DFT results

Formula & Space group & measured & Functional & Result \\
\hline
tetragonal scandium tin oxide Sc$_{3}$SnO & No. 127 & - & r²SCAN & ρ × λ (worst axis) 29.3 ×10⁻¹⁶ Ω m² \\
orthorhombic HfCuBi intermetallic & No. 51 & - & r2SCAN+rVV10 & calculated energy gap 0.00 eV \\
tetragonal V$_{5}$Cr$_{4}$Au intermetallic & No. 123 & - & r²SCAN & DOS at E$_{F}$ with SOC 0.82 per eV per atom \\
Fe5Pd2Pt5 & C2/m & - & r²SCAN & average Fe Bader charge 0.69 e; average Pd Bader charge -0.11 e; average Pt Bader charge -0.65 e \\
(NH4)2FeCl5·H2O & Pnma & - & r2SCAN+U+rVV10 & average Bader volume of N 14.5 Å3; average Bader volume of H 2.7 Å3; average Bader volume of Fe 8.9 Å3; average Bader volume of O 16.7 Å3; average Bader volume of Cl 29.1 Å3 \\
tetragonal Al$_{2}$O$_{6}$Sb & No. 136 & - & r²SCAN & ρ × λ (worst axis) 52.5 ×10⁻¹⁶ Ω m²; transport spin polarization -67 % \\
orthorhombic magnesium mercury selenide MgHgSe$_{2}$ & No. 33 & - & r2SCAN+rVV10 & m$_{e}$* along c 0.14 m_0; electron effective mass along b 0.15 m_0; electron effective mass along a 0.17 m_0 \\
monoclinic strontium technetium bromide SrTcBr$_{6}$ & No. 12 & - & r2SCAN+rVV10 & Tc 4d orbital occupancy per atom 5.3; occupied Tc 4d band centre relative to the VBM -2.84 eV; Br 4p orbital occupancy per atom 5.4; occupied Br 4p band centre relative to the VBM -1.83 eV \\
hexagonal ZrCuAg intermetallic & No. 187 & - & r²SCAN & mean atomic volume 16.9 Å³/atom \\
hexagonal titanium copper aluminum germanide Ti$_{3}$CuAl$_{3}$Ge$_{2}$ & No. 189 & - & r²SCAN & CIELAB lightness L* 75; colour parameter a* 2; yellowness (b*) -1; chroma C* 2 \\
rhombohedral magnesium gallium sulfide Mg$_{3}$Ga$_{2}$S$_{6}$ & No. 146 & - & r²SCAN & K$_{0}$ 42 GPa \\
orthorhombic calcium gold fluoride CaAu$_{2}$F$_{8}$ & No. 58 & - & r²SCAN & mean atomic volume 15.6 Å³/atom \\
MnGeBr4 & C2/m & - & r2SCAN+U+rVV10 & m$_{h}$* (DOS) 2.1 m_0; VB effective density of states at 300 K 7.4e+19 cm^-3; energy offset ΔE to the next same-spin valence band 0.06 eV \\
cubic K$_{6}$Na$_{14}$MgTl$_{18}$ intermetallic & No. 200 & - & r²SCAN & distance between the nearest magnesium and thallium atoms 3.15 angstrom; distance between the nearest sodium and thallium atoms 3.22 angstrom; distance between the nearest potassium and thallium atoms 3.67 angstrom \\
monoclinic silver zirconium chloride AgZrCl$_{5}$ & No. 15 & - & r2SCAN+rVV10 shifted to the HSE06 gap & n(0) 1.98; ε$_{inf}$ 3.92; n(589 nm) 2.05; static electronic birefringence 0.111; Δn(589 nm) 0.131; Abbe number V$_{d}$ 19 \\
tetragonal calcium yttrium rhodium antimonide Ca$_{2}$YRh$_{4}$Sb$_{3}$ & No. 115 & - & r²SCAN & imaginary part of the dielectric constant due to interband transitions at 0.5 eV 51; imaginary part of the dielectric constant due to interband transitions at 0.75 eV 40; imaginary part of the dielectric constant due to interband transitions at 1 eV 25; imaginary part of the dielectric constant due to interband transitions at 1.25 eV 19; imaginary part of the dielectric constant due to interband transitions at 1.5 eV 13; imaginary part of the dielectric constant due to interband transitions at 2 eV 12 \\
orthorhombic Ag$_{3}$Au$_{2}$Zn$_{2}$ intermetallic & No. 71 & - & r²SCAN & CIELAB lightness L* 91; colour parameter a* -5; yellowness (b*) 12; chroma C* 13 \\
hexagonal rhodium boride Rh$_{5}$B$_{4}$ & No. 194 & volume = 10.72 Å³/atom (diffraction) & r²SCAN & mean atomic volume 10.8 Å³/atom \\
V2MnRu3 & P4/mmm & - & r²SCAN & K$_{0}$ 223 GPa \\
orthorhombic Ge$_{2}$O$_{6}$Rb$_{2}$Zn & No. 20 & - & r²SCAN & effective mass of holes in the c direction 3.0 m_0; m*$_{h}$,a 7.6 m_0; m$_{h}$* along b 20 m_0 \\
hexagonal Mg$_{3}$Au intermetallic & No. 185 & - & r²SCAN & average Mg Bader charge 1.45 e; average Au Bader charge -4.35 e \\
rhombohedral lanthanum yttrium chloride LaYCl$_{6}$ & No. 148 & - & r2SCAN+rVV10 shifted to the HSE06 gap & direct absorption onset at α = 1 μm⁻¹ 6.17 eV; calculated absorption edge offset above E$_{g}$ 0.19 eV; direct absorption onset at α = 10 μm⁻¹ 6.26 eV; α$_{direct}$ at λ = 589 nm 0.00 per μm; η$_{max}$ of an ideal 0.5 μm thick solar cell (direct transitions only) 0.0 % \\
AuGaI2Br2 & P1 & - & r2SCAN+rVV10 shifted to the HSE06 gap & direct absorption onset at α = 1 μm⁻¹ 3.64 eV; calculated absorption edge offset above E$_{g}$ 0.33 eV; direct absorption onset at α = 10 μm⁻¹ 3.92 eV; α$_{direct}$ at λ = 589 nm 0.00 per μm; η$_{max}$ of an ideal 0.5 μm thick solar cell (direct transitions only) 0.8 % \\
monoclinic lithium indium protactinium telluride LiIn$_{2}$PaTe$_{4}$ & No. 10 & - & r2SCAN+rVV10 & imaginary part of the dielectric constant due to interband transitions at 0.5 eV 0.61; imaginary part of the dielectric constant due to interband transitions at 0.75 eV 1.8; imaginary part of the dielectric constant due to interband transitions at 1 eV 2.6; imaginary part of the dielectric constant due to interband transitions at 1.25 eV 6.5; imaginary part of the dielectric constant due to interband transitions at 1.5 eV 7.4; imaginary part of the dielectric constant due to interband transitions at 2 eV 11 \\